We ran PET-OMat-S (machine-learned potential) on fluorite-type platinum dialuminide (space group No. 225) (at 4.5 GPa) (remark: without LO-TO splitting) and found that its top zone-centre optical mode is 291 cm⁻¹.
When A15 V3Ge (space group Pm-3n) is calculated with DFT (PBEsol), the mean atomic volume is 13 Å3/atom. Experimentally, V3Ge (Pm-3n) has a volume of 13.65 Å³/atom (diffraction).
When cubic ScNi (space group No. 221) (at 4 GPa) is calculated with DFT (PBEsol), the computed band gap is 0.0 eV.
When MgZnSe2 (space group P3m1) is calculated with SCAN, the conduction-band effective mass is 0.16 m0.
When cubic Sc₆InSnC₂ (space group No. 225) is calculated with DFT-LDA, the formation energy from the elements is -0.8 eV per atom.
When rock salt scandium arsenide is calculated with DFT (PBEsol), the electronic DOS in a window of about ±0.2 eV centered on the Fermi energy is 0.138 states/eV per atom, the isotropically averaged Drude plasma energy is 3.126 eV and the direction-averaged ρλ is 37.44 10⁻¹⁶ Ω m².
When gray antimony (Sb) (+2% biaxial strain in the (0001) plane, other dimensions held) is calculated with DFT (PBEsol) (remark: doubtful), the isotropically averaged Drude plasma energy is 2.481 eV, the Drude plasma frequency for light polarized in the basal plane is 2.698 eV, the direction-averaged ρλ is 75.11 10⁻¹⁶ Ω m² and the basal-plane resistivity scaling figure of merit (ρ0λ) is 66.97 10⁻¹⁶ Ω m².
We ran PET-OMAD-S (machine-learned potential) on HfTaNb2C4 (space group I-4m2) and found that its formation energy from the elements is -0.8 eV per atom.
We ran WC on cubic AuGa₂ (space group No. 225) (at 2.5 GPa) and found that its electronic DOS in a window of about ±0.2 eV centered on the Fermi energy is 0.299 states/eV per atom and its Fermi velocity averaged over the Fermi surface is 11.30 10⁵ m/s.
We ran r2SCAN meta-GGA on trigonal NiCuAl₃ (space group No. 156) and found that its B0 is 132 GPa.
When cubic potassium fluoride (space group No. 225) is calculated with DFT (PBEsol) (remark: without LO-TO splitting), the top zone-centre optical mode is 184 cm⁻¹. Experiment gives it a highest zone-centre phonon of 185.8 cm⁻¹.
We ran r2SCAN meta-GGA on cubic RuWMo₂ (space group No. 225) (on the lattice of TaWMo2) and found that its electronic DOS in a window of about ±0.2 eV centered on the Fermi energy is 1.274 states/eV per atom, its Fermi velocity averaged over the Fermi surface is 3.927 10⁵ m/s, its isotropically averaged Drude plasma energy is 7.022 eV and its direction-averaged ρλ is 5.355 10⁻¹⁶ Ω m².
When WMoCSi (space group P3m1) is calculated with DFT-LDA, the mean atomic volume is 12 Å3/atom.
We ran DFT (PBEsol) on AlB2-type scandium diboride (+1.6% biaxial strain in the (10-10) plane) and found that its electronic DOS in a window of about ±0.2 eV centered on the Fermi energy is 0.316 states/eV per atom, its Fermi velocity averaged over the Fermi surface is 5.983 10⁵ m/s, its isotropically averaged Drude plasma energy is 5.595 eV, its direction-averaged ρλ is 9.771 10⁻¹⁶ Ω m², its strain energy per atom is 7.734 meV per atom and its half-trace of the in-plane stress tensor (compression negative) is 7.625 GPa.
When cubic Cu₃Au (space group No. 225) is calculated with PET-OMAD-S (machine-learned potential) (remark: doubtful: the cell is unstable against strain in DFT), the second-order elastic constant C11 is 143.0 GPa, the second-order elastic constant C12 is 166.4 GPa and the second-order elastic constant C44 is 77.05 GPa.
We ran DFT (PBE) on tetragonal BeHgS₂ (space group No. 115) and found that its mean atomic volume is 20 Å3/atom.
When alpha-quartz silica (space group No. 152) is calculated with DFT (PBEsol) (remark: without LO-TO splitting), the top zone-centre optical mode is 1140 cm⁻¹. In the lab, SiO2 (P3121) shows a highest zone-centre phonon of 1157 cm⁻¹ (1.5 K, infrared reflectivity fit).
When LiI (space group P63mc) is calculated with WC, the computed smallest direct gap is 4.284 eV. Measurements on LiI (P63mc) find an optical gap of 6.12 eV (film, exciton spectrum).
When Fe2Se3S (space group Pm) is calculated with DFT (PBEsol), the polycrystalline shear modulus in the Voigt-Reuss-Hill approximation is 108.2 GPa, the E_Hill is 259.9 GPa, the max. Γ phonon freq. (computed cell) is 386.3 cm⁻¹, the mixing energy relative to FeS₂ and FeSe₂ in the Pnnm structure is 21.10 meV per atom, the ν_VRH is 0.201 and the longitudinal wave velocity of the polycrystalline aggregate is 6.462 km s⁻¹.
When hexagonal LiIS₃ (space group No. 173) is calculated with DFT (PBEsol), the low-frequency dielectric constant is 60.
We ran SCAN on D022 tantalum trialuminide and found that its computed band gap is 0.0 eV. Experiment gives it a band gap of 0 eV (metallic, no gap).
We ran DFT (PBEsol) on B1 magnesium selenide (at 1.5 GPa) and found that its unit cell dimension a is 5.410 Å, its density ρ is 4.333 g/cm3, its average nearest-neighbour interatomic distance is 2.705 Å, its minimum first-shell distance around Mg is 2.705 Å, its first-shell Mg bond distance (max.) is 2.705 Å and its (V − V0)/V0 is -2.180 %. In the lab, MgSe (rock salt, Fm-3m) at ambient pressure shows a density of 4.21 g/cm³. In the lab, MgSe (rock-salt, Fm-3m) at ambient pressure shows a = 5.452 Å.
We ran DFT (PBEsol) on tetragonal ZrTi₂TaN₄ (space group No. 99) and found that its lowest zone-centre optic mode frequency (negative when imaginary) is 125.9 cm⁻¹.
When cubic Na₄IF₃ (space group No. 221) is calculated with r2SCAN meta-GGA (remark: doubtful: it includes the strain energy of another functional's geometry), the mixing energy relative to NaI and NaF in the Fm3̄m structure is 396.8 meV per atom.
When γ-CuTi-type ZrAg (at 12 GPa) is calculated with RPBE, the computed band gap is 0.0 eV.
When zinc blende ZnS is calculated with HSE06@PBE, the computed band gap is 3.4 eV. Experimentally, ZnS (F-43m) has a band gap of 3.6 eV (β, 0 K).
We ran r2SCAN meta-GGA on GaBP2 (space group R3m) and found that its conduction-band effective mass is 0.31 m0.
When rhombohedral rubidium indium diselenide (space group No. 166) is calculated with DFT (PBEsol), the B0 is 39 GPa.
When hcp yttrium (+1.5% biaxial strain in the (11-20) plane) is calculated with DFT (PBEsol), the electronic DOS in a window of about ±0.2 eV centered on the Fermi energy is 2.006 states/eV per atom, the Fermi velocity averaged over the Fermi surface is 2.509 10⁵ m/s, the isotropically averaged Drude plasma energy is 3.995 eV, the direction-averaged ρλ is 10.11 10⁻¹⁶ Ω m², the strain energy per atom is 3.848 meV per atom and the half-trace of the in-plane stress tensor (compression negative) is 1.307 GPa.
We ran PET-OMAD-S (machine-learned potential) on HfSn3O8 (space group Immm) and found that its B0 is 191 GPa.
We ran DFT (PBEsol) on Li2AuSn (space group F-43m) (remark: without LO-TO splitting) and found that its top zone-centre optical mode is 345 cm⁻¹.
We ran DFT-LDA on AuSb2 (space group Pa-3) and found that its computed band gap is 0.0 eV. As measured, it has a band gap of 0 eV (a metal, no gap).